DFT-PBEsol predicts that Ga₃Al₂NP₄ (space group C2) has a ΔH_f of -0.51 eV per atom. DFT (LDA) predicts that Zr3Ni4BiAsSb2 (space group I222) (remark: doubtful: it includes the strain energy of another functional's geometry) has a ΔH_f of -0.54 eV per atom. MACE-MPA-0 (machine-learned potential) gives monoclinic KO₃Cl a ΔH_f of -0.93 eV per atom. In the lab, KO3Cl (P21/m) shows a formation enthalpy of -93.5 kcal/mol, or -0.8109 eV/atom (monoclinic, 298 K). SevenNet-l3i5 (machine-learned potential) gives Hf₂PbBaO₆ (space group Imm2) a ΔH_f of -2.97 eV per atom. hybrid DFT (HSE06) predicts that Bi₂Co₂TaSc (space group Pmn2₁) (remark: doubtful: it includes the strain energy of another functional's geometry) has a ΔH_f of -0.20 eV per atom. BLYP predicts that LaInO (space group P4/nmm) (remark: doubtful: it includes the strain energy of another functional's geometry) has a ΔH_f of -2.20 eV per atom. DFT (r2SCAN) predicts that Pb4SnS4Te (space group R3m) has a ΔH_f of -0.58 eV per atom. DFT-PBEsol predicts that Li4Mg2Sn2SeS7 (space group P1) has a ΔH_f of -1.05 eV per atom. hybrid DFT (HSE06) gives Zr₃Mn₂S₈ (space group C2/m) a ΔH_f of -1.52 eV per atom. PET-OMat-S (machine-learned potential) gives Ti2PtAl3 (space group P63/mmc) a ΔH_f of -0.70 eV per atom. rev-vdW-DF2 gives Mo₂WSSe₅ (space group Cm) a ΔH_f of -0.70 eV per atom. DFT-PBEsol gives NbCuTe2 (space group P21/m) a ΔH_f of -0.34 eV per atom. r²SCAN+D3(BJ) gives Cu₂Ca₃O₄Br₂ (space group I4/mmm) a ΔH_f of -2.18 eV per atom. DFT (LDA) gives Cu₃PtSr₂As₄ (space group P-4m2) (remark: doubtful: it includes the strain energy of another functional's geometry) a ΔH_f of -0.59 eV per atom. AM05 gives D019 InNi₃ (remark: doubtful: it includes the strain energy of another functional's geometry) a ΔH_f of -0.08 eV per atom. Experimentally, InNi3 (P63/mmc) has a formation enthalpy of -47.1 kJ/mol (at 298 K). PET-OMAD-S (machine-learned potential) gives In₃Sc₂YTe₆ (space group C2/m) a ΔH_f of -0.88 eV per atom.